{"compound": "Sr2ZrRuO6", "space_group": "C2/m", "method": "DFT (PBE)", "atomic volume [Å3/atom]": 13.3}
{"compound": "InAuO", "space_group": "Cmme, orthorhombic", "system": "at 12 GPa", "method": "DFT (PBE)", "atomic volume [Å3/atom]": 17.3}
{"compound": "InSb", "space_group": "P4/mmm, tetragonal", "system": "initial space group P4/mmm", "method": "optB88-vdW", "atomic volume [Å3/atom]": 29.3, "observed": "InSb (F-43m): volume 33.98 Å³/atom (diffraction)"}
{"compound": "Mg2CdCaSe4", "space_group": "Cm, monoclinic", "system": "biaxially strained by +2% in the (001) plane", "method": "SevenNet-l3i5 (machine-learned potential)", "atomic volume [Å3/atom]": 30.2}
{"compound": "TiCuAl2", "space_group": "P4/mmm, tetragonal", "method": "DFT (PBEsol)", "atomic volume [Å3/atom]": 14.3}
{"compound": "TiMoN2", "space_group": "P-6m2, hexagonal", "system": "at 4 GPa", "method": "DFT (PBEsol)", "atomic volume [Å3/atom]": 9.4}
{"compound": "SnS", "space_group": "P63mc, hexagonal", "method": "rev-vdW-DF2", "remark": "doubtful", "atomic volume [Å3/atom]": 26.3, "observed": "SnS (Pnma): volume 24.19 Å³/atom (diffraction)"}
{"compound": "Ag2MnN2", "space_group": "P-3m1", "method": "DFT (PBEsol)", "atomic volume [Å3/atom]": 11.5}
{"compound": "Mg7Al", "space_group": "P-6m2, hexagonal", "method": "vdW-DF-cx", "atomic volume [Å3/atom]": 22.0}
{"compound": "wurtzite AlAs", "method": "DFT (PBE)", "atomic volume [Å3/atom]": 23.6, "observed": "AlAs (F-43m): volume 22.67 Å³/atom (diffraction)"}
{"compound": "MgScSe2I", "space_group": "I-4m2, tetragonal", "system": "at 6 GPa", "method": "DFT (r2SCAN)", "atomic volume [Å3/atom]": 26.5}
{"compound": "LiCd", "space_group": "Pm-3m", "method": "DFT (r2SCAN)", "atomic volume [Å3/atom]": 17.8}
{"compound": "CdPtH6", "space_group": "R-3, rhombohedral", "method": "SevenNet-l3i5 (machine-learned potential)", "atomic volume [Å3/atom]": 10.4}
{"compound": "LiSbTe2", "space_group": "R-3m, rhombohedral", "system": "biaxially strained by -2% in the (0001) plane", "method": "DFT (PBE)", "atomic volume [Å3/atom]": 28.1}
{"compound": "t-HfO2", "system": "biaxially strained by +1% in the (001) plane", "method": "SevenNet-0 (machine-learned potential)", "atomic volume [Å3/atom]": 11.5, "observed": "unstrained HfO2 (P21/c): volume 11.53 Å³/atom (diffraction)"}
{"compound": "Pb3S2Se", "space_group": "P-3m1", "method": "DFT (r2SCAN)", "atomic volume [Å3/atom]": 27.6}